tetragonal ZrMnSbN (space group #129) by r²SCAN+rVV10 => calculated band gap E_g 0.00 eV
orthorhombic Sn4SCl6 (space group #44) by HSEsol => calculated band gap E_g 2.55 eV
tetragonal YbBrF (space group #129) by HSE06 hybrid DFT => calculated band gap E_g 3.10 eV
AcTh2PS4 (space group I4/mcm) by HSE06 hybrid DFT => calculated band gap E_g 0.68 eV
rhombohedral LiEuZn3O5 (space group #160) by r2SCAN meta-GGA => calculated band gap E_g 0.28 eV
orthorhombic LaGdRh2Sn4 (space group #38) by r2SCAN meta-GGA => calculated band gap E_g 0.00 eV
cubic MnGa4 (space group #229) by DFT (PBE) => calculated band gap E_g 0.00 eV [measured: band gap 0 eV (a metal, no gap)]
BeSiO3 (space group P42/ncm) by HSE06 hybrid DFT => calculated band gap E_g 7.09 eV
MgRhGe (space group P4/nmm) by r2SCAN meta-GGA => calculated band gap E_g 0.00 eV
RbSrBi (space group Pnma) by HSE06 hybrid DFT => calculated band gap E_g 1.20 eV
orthorhombic Na2Co2O5 (space group #37) by r2SCAN meta-GGA => calculated band gap E_g 1.27 eV
Nb2I2Br5Cl (space group P1) by HSE06 hybrid DFT => calculated band gap E_g 1.52 eV
Na2TeI6 (space group R-3) by G0W0 with spin-orbit coupling => calculated band gap E_g 2.64 eV
cubic K2SnBr6 by vdW-DF-cx => calculated band gap E_g 1.02 eV
trigonal Pb2GeTe3 (space group #156) by HSE06 hybrid DFT => calculated band gap E_g 0.98 eV
rhombohedral Ba2PCl (space group #166) by HSE06 hybrid DFT => calculated band gap E_g 1.90 eV
LuBi2Se4Cl (space group C2/m) by HSE06 hybrid DFT => calculated band gap E_g 1.95 eV
monoclinic BaCrHO2 (space group #8) by r2SCAN meta-GGA => calculated band gap E_g 1.89 eV
cubic Rb(ClO4)Ne (space group #216), start: r²SCAN by GW (G0W0 from r²SCAN) => calculated band gap E_g 9.99 eV
tetragonal SrCo2As2 (space group #139) by HSE06 hybrid DFT => calculated band gap E_g 0.00 eV
tetragonal EuTa2Os4Si2 (space group #139) by r2SCAN meta-GGA => calculated band gap E_g 0.00 eV
orthorhombic K2BiNbO6 (space group #38) by HSE06 hybrid DFT => calculated band gap E_g 0.46 eV
tetragonal Li2Ca (space group #123) by r2SCAN meta-GGA => calculated band gap E_g 0.00 eV
Zn2SnSeS3 (space group Cm) by HSE06 hybrid DFT => calculated band gap E_g 2.00 eV
alpha-LiAlH4 (space group P21/c) by evGW0 => calculated band gap E_g 7.94 eV
orthorhombic K2NiMn2S4 (space group #21) by r2SCAN meta-GGA => calculated band gap E_g 0.54 eV
SrP2O6 (space group Fdd2) by r2SCAN meta-GGA => calculated band gap E_g 6.30 eV [measured: SrP2O6 (amorphous): optical gap 6.8 eV (metaphosphate glass, thin sample, edge at 180 nm, VUV transmission edge)]
rhombohedral K4BeSb2 (space group #166) by HSE06 hybrid DFT => calculated band gap E_g 1.63 eV
rhombohedral Lu3IrO6 (space group #148) by HSE06 hybrid DFT => calculated band gap E_g 3.95 eV
orthorhombic Cs4PbMnS4 (space group #23) by DFT (PBE) => calculated band gap E_g 1.83 eV
orthorhombic KCaSb (space group #62) by DD-r²SCANH with spin-orbit coupling => calculated band gap E_g 2.81 eV
orthorhombic AcBO3 (space group #62) by HSE06 hybrid DFT => calculated band gap E_g 6.65 eV